First-principles data

We ran HSE on Mo₉NbTa₂ (Immm, no. 71) and found that its volume is 15.9 Å3/atom. We ran PET-OMat-S+D3(BJ) (machine-learned potential) on RhPCl2 (P3m1) and found that its volume is 19.7 Å3/atom. We ran HSE on ordered Cd₀.₅Zn₀.₅Te (P3m1, no. 156) and found that its volume is 32.1 Å3/atom. When Ag₂CuFr₃Sb₂ (C2/m, no. 12) is calculated with r2SCAN+SOC, the volume is 38.4 Å3/atom. We ran r2SCAN+D3(BJ) on Ga₆Te₄SeS (Cm, no. 8) and found that its volume is 28.2 Å3/atom. We ran PET-OMAD-S (machine-learned potential) on Hf5TiCuTe2 (Amm2) and found that its volume is 19.8 Å3/atom. When Cu₄Co (R-3m, no. 166) is calculated with GGA-PBEsol, the volume is 11.1 Å3/atom. We ran r²SCAN on SbVO₄ (I4₁/a, no. 88) and found that its volume is 12.0 Å3/atom. When AgTeF₆ (Fm-3m, no. 225) is calculated with PET-MAD-S 1.6 (machine-learned potential), the volume is 20.1 Å3/atom. We ran SOGGA on Mn₆BSiGe (P-6, no. 174) and found that its volume is 10.7 Å3/atom. We ran r2SCAN0 on InLaCa₂Se₃S (Pm, no. 6) and found that its volume is 27.8 Å3/atom. We ran rev-vdW-DF2 on Se3S (P1) and found that its volume is 27.4 Å3/atom. When PdNi₇Se₈ (P-3m1, no. 164) is calculated with GGA-PBEsol, the volume is 15.2 Å3/atom. When InGaAs2 (Cmmm) is calculated with r²SCAN, the volume is 27.0 Å3/atom. We ran r²SCAN on Zn₄Pd₃Ti (P4/mmm, no. 123) and found that its volume is 14.3 Å3/atom. We ran r²SCAN on NbLaCa₂O₆ (C2/m, no. 12) and found that its volume is 14.3 Å3/atom. We ran rev-vdW-DF2 on SnPtS₄ (C2/m, no. 12) and found that its volume is 20.9 Å3/atom. We ran rVV10 on In3BiSb2S6 (Cm) and found that its volume is 27.1 Å3/atom. When SnCaP₂O₈ (C2/m, no. 12) is calculated with GGA-PBEsol, the volume is 12.7 Å3/atom. We ran r²SCAN on Pt₂B (Pnnm, no. 58) and found that its volume is 13.1 Å3/atom. In the lab, InTaO4 (P2/c) shows a volume of 11.98 Å³/atom (diffraction). When indium tantalate (C2/m, no. 12) is calculated with r²SCAN, the volume is 14.3 Å3/atom. We ran GGA-PBEsol on PdRuNb₆ (Pm-3, no. 200) and found that its volume is 16.7 Å3/atom. When RhAsS (Pca2₁, no. 29) is calculated with PET-OMat-S+D3(BJ) (machine-learned potential), the volume is 16.0 Å3/atom. We ran GGA-PBEsol on AuPt (P6₃/mmc, no. 194) and found that its volume is 16.0 Å3/atom.